First-principles data

According to PET-MAD-S 1.6 (machine-learned potential), Sc2TaVO8 (I-4) (remark: without LO-TO splitting) has a highest optical phonon frequency at Γ of 796 1/cm. According to SevenNet-0+D3(BJ) (machine-learned potential), rhombohedral InScAl6N8 (No. 166) (remark: without LO-TO splitting) has a highest optical phonon frequency at Γ of 778 1/cm. In the lab, Si0.5Ge0.5 (diamond-type random alloy, Fd-3m) shows a highest zone-centre phonon of 490 cm⁻¹ (film, 300 K, Raman scattering). According to PW91, wurtzite SiGe (P63mc) (-2.25% uniaxial strain along [1-100], other dimensions held) (remark: without LO-TO splitting) has a highest optical phonon frequency at Γ of 411 1/cm. According to PBE+D3(BJ), CdCl2 (P-3m1) (remark: without LO-TO splitting) has a highest optical phonon frequency at Γ of 225 1/cm. Measurements on MoS2 (P63/mmc) find a highest zone-centre phonon of 470 cm⁻¹ (300 K, infrared reflectivity). According to LDA, 3R-MoS2 (No. 160) (remark: without LO-TO splitting) has a highest optical phonon frequency at Γ of 471 1/cm. At the GFN1-xTB (tight binding) level, WTiSSe3 (P3m1) (remark: without LO-TO splitting) shows a highest optical phonon frequency at Γ of 403 1/cm. At the PET-OMat-S (machine-learned potential) level, hexagonal Co3RuNb2 (No. 194) (remark: without LO-TO splitting) shows a highest optical phonon frequency at Γ of 343 1/cm. At the PBE level, HfSi (Cmmm) (on the lattice of TiSi) (remark: without LO-TO splitting) shows a highest optical phonon frequency at Γ of 390 1/cm. At the PBE level, PdNi2 (P-3m1) (remark: without LO-TO splitting) shows a highest optical phonon frequency at Γ of 241 1/cm. In experiments on unstrained HfO2 (monoclinic, P21/c), the highest zone-centre phonon is 774 cm⁻¹ (highest Raman-active mode, Raman spectroscopy). According to PBE, tetragonal HfO2 (+1.5% isotropic strain within the (001) plane) (remark: without LO-TO splitting) has a highest optical phonon frequency at Γ of 628 1/cm. At the Stillinger-Weber (force field) level, a freestanding sheet of W2MoTe6 (remark: without LO-TO splitting) shows a highest optical phonon frequency at Γ of 306 1/cm. According to PET-OMat-S (machine-learned potential), rhombohedral Li2SbNbO6 (No. 148) (remark: without LO-TO splitting) has a highest optical phonon frequency at Γ of 806 1/cm. When AlCuO2 (delafossite, R-3m) is measured, the highest zone-centre phonon is 767 cm⁻¹ (powder, Raman spectroscopy). According to PBE+D3(BJ), tetragonal AlCuO2 (No. 123) (remark: without LO-TO splitting) has a highest optical phonon frequency at Γ of 823 1/cm. According to PET-OMat-S (machine-learned potential), rhombohedral Sn2Cr3Mo3 (No. 155) (remark: without LO-TO splitting) has a highest optical phonon frequency at Γ of 247 1/cm. At the PET-OMAD-S (machine-learned potential) level, tetragonal ZnCuSc2Si4 (No. 115) (remark: without LO-TO splitting) shows a highest optical phonon frequency at Γ of 366 1/cm. At the SevenNet-l3i5+D3(BJ) (machine-learned potential) level, trigonal GaAgCs2Cl6 (No. 164) (remark: without LO-TO splitting) shows a highest optical phonon frequency at Γ of 257 1/cm. Experiment gives unstrained CaF2 (fluorite, Fm-3m) a highest zone-centre phonon of 323 cm⁻¹ (single crystal, 300 K, Raman spectroscopy). At the PBEsol level, fluorite CaF2 (-1% isotropic strain within the (001) plane) (remark: without LO-TO splitting) shows a highest optical phonon frequency at Γ of 332 1/cm. According to PET-OMat-S (machine-learned potential), trigonal Ni9Fe2Mn (No. 164) (remark: without LO-TO splitting) has a highest optical phonon frequency at Γ of 292 1/cm. According to PBEsol, α-SrSi2 (remark: without LO-TO splitting) has a highest optical phonon frequency at Γ of 418 1/cm. At the CHGNet 0.3.0 (machine-learned potential) level, tetragonal TiFeLa2O6 (No. 123) (remark: without LO-TO splitting) shows a highest optical phonon frequency at Γ of 685 1/cm. When PtS2 (P-3m1) is measured, the highest zone-centre phonon is 343 cm⁻¹ (film, Raman). According to GFN1-xTB (tight binding), 1T-PtS2 (-3.6% isotropic strain within the (0001) plane) (remark: without LO-TO splitting) has a highest optical phonon frequency at Γ of 273 1/cm. At the EAM (force field) level, orthorhombic Ni4PtCo4Fe3 (No. 25) (remark: without LO-TO splitting) shows a highest optical phonon frequency at Γ of 305 1/cm. At the PBE level, Ag5CuSn2 (Pmm2) (remark: without LO-TO splitting) shows a highest optical phonon frequency at Γ of 153 1/cm. At the PET-MAD-S 1.6 (machine-learned potential) level, Nb2CuAl (Pmmm) (+1% biaxial strain in the (001) plane) (remark: without LO-TO splitting) shows a highest optical phonon frequency at Γ of 339 1/cm.